Simulation summary

r2SCAN run on FeBaN2 [Cmce, orthorhombic] finished: maximum atomic magnetic moment μ_max = 2.51 Bohr magnetons, μ_0M_s = 0.00 T, lowest energy among non-FM spin configurations, referenced to FM = -163 meV per magnetic atom
PBE run on VSi2O6 [P4_2/mnm, tetragonal] finished: magnetization M = 0.00 Bohr magnetons per atom
PBE run on TlCu3S2 [P-3m1], no spin finished: E_form = -0.24 eV atom⁻¹ [experimental value: TlCu3S2 (C2/m): formation enthalpy -159.2 kJ/mol (298 K, EMF)]
r²SCANh run on MnCs2F4 [I4/mmm, tetragonal] finished: magnetization M = 0.00 Bohr magnetons per atom
HSE06 run on perovskite KMgF3 [Pm-3m] finished: computed energy gap = 9.61 eV
r2SCAN run on UCdF6 [P-6, hexagonal] finished: maximum atomic magnetic moment μ_max = 1.69 Bohr magnetons, μ_0M_s = 0.00 T, lowest energy among non-FM spin configurations, referenced to FM = -7 meV per magnetic atom
r²SCAN+rVV10 run on K3TlBr4 [Pm-3m] finished: E_form = -1.72 eV atom⁻¹
r2SCAN run on MoMnN2 [Pca2_1, orthorhombic] finished: maximum atomic magnetic moment μ_max = 3.44 Bohr magnetons, μ_0M_s = 0.00 T, lowest energy among non-FM spin configurations, referenced to FM = -393 meV per magnetic atom
HSE06 run on LuLiGeO4 [Cmcm, orthorhombic] finished: computed energy gap = 5.04 eV
r²SCAN+U+rVV10 run on MnNiCs2Cl6 [P4/mmm, tetragonal] finished: mass per unit volume = 3.94 g/cm3, decomposition energy (negative if stable) = 39 meV/atom
r2SCAN run on CuAgS [Cmcm, orthorhombic] finished: mean atomic volume = 18.3 Å³/atom [experimental value: volume 18.00 Å³/atom (diffraction)]
the Wannier-Mott model (on r²SCAN's masses and permittivity) run on ZnNH [Cc, monoclinic] (remark: by the Wannier-Mott model) finished: computed Eb of the optical-gap exciton = 0.10 eV